DFT results

Compound & Symmetry & Case & Functional & Remark & Result & experiment \\
\hline
B$_2$NSb & C2/m, No. 12 & - & rev-vdW-DF2 & - & avg. NN distance at the Sb site (3 neighbors) 2.396 angstrom & - \\
GeSn$_5$N$_8$ & Pm, No. 6 & +3% biaxial strain parallel to (001) & r²SCAN+rVV10 & doubtful: it includes the strain energy of another functional's geometry & strain energy 24.77 meV per atom & - \\
TaNbC2 & R-3m & +2.25% biaxial strain in the (0001) plane, other dimensions held & GGA-PBE & - & density of states within about 0.2 eV of the Fermi energy 0.341 states/eV per atom; ⟨v$_F$⟩ 7.275 10⁵ m/s & - \\
rutile MgF2 & P42/mnm & - & HSE06@PBE & - & calculated energy band gap 9.1 eV & band gap 12.4 eV (reflectance) \\
Ca$_2$FeNbO$_6$ & Amm2, No. 38 & - & GGA-PBE & - & formation energy -2.5 eV atom⁻¹ & - \\
SnSiO$_4$ & C2, No. 5 & uniaxially strained by +0.5% along [010] & GGA-PBE & - & reciprocal of the direction-averaged inverse hole effective mass 1.998 m_e; strain energy 0.015 meV per atom; axial stress under uniaxial loading (tensile positive) 0.239 GPa & - \\
t-Se & - & - & r²SCAN+D3(BJ) & - & atomic volume 27 A^3/atom & volume 26.10 Å³/atom (diffraction) \\
TiW$_2$NbSi$_4$ & Pmm2, No. 25 & uniaxially strained by +1.6% along [100] & PET-OMat-S (machine-learned potential) & - & atomic volume 15 A^3/atom & - \\
Pb$_3$Si$_5$Ge$_8$ & Pmm2, No. 25 & keeping the Sn$_3$Si$_5$Ge$_8$ lattice & r²SCAN & - & density of states within about 0.4 eV of the Fermi energy 0.091 states/eV per atom & - \\
CdHgH$_3$F & Amm2, No. 38 & - & PBE+D3 & - & effective mass of electrons 0.32 m_e & - \\
PdTaNbS$_6$ & - & nanosheet & GGA-PBEsol & - & vacuum work function 5.7 eV & - \\
BiPFe$_2$O$_6$ & R3m, No. 160 & ↑↓↑↓ spin stacking of (10$\bar{1}$1) planes & LDA & - & largest single-site spin moment (m$_{max}$) 3.572 Bohr magnetons & - \\